Compound	Symmetry	Case	measured	Method	Remark	Calculated direct gap Eg,dir [eV]
francium lutetium silver bromide (Fr₂LuAgBr₆)	Fm3̄m	uniaxial ε_[110] = +1.5%, ε⊥ = 0	-	HSE06	-	4.542
Rb2LiTlCl6	Fm-3m	-	-	r2SCAN	-	2.084
antifluorite Mg₂C	-	+2.25% biaxial strain parallel to (110)	-	B3LYP	-	2.525
scheelite-type SrMoO₄	-	+0.75% biaxial strain parallel to (001)	-	sX-LDA	-	5.037
wurtzite-derived Zn₃MoN₄	-	-	-	optB86b-vdW	-	2.438
rhombohedral CsGeBr₃	-	-	-	HSE06	-	2.129
MgGa₂SiAs₄	I4̄2m	-	-	DD-r2SCANH	-	1.631
B20 FeSi	-	-	smallest direct gap 0.07 eV (cubic FeSi (B20), single crystal, 7 K, spectroscopic ellipsometry)	HSE12	doubtful: the k-points may have missed a band edge, or a crossing of bands	2.012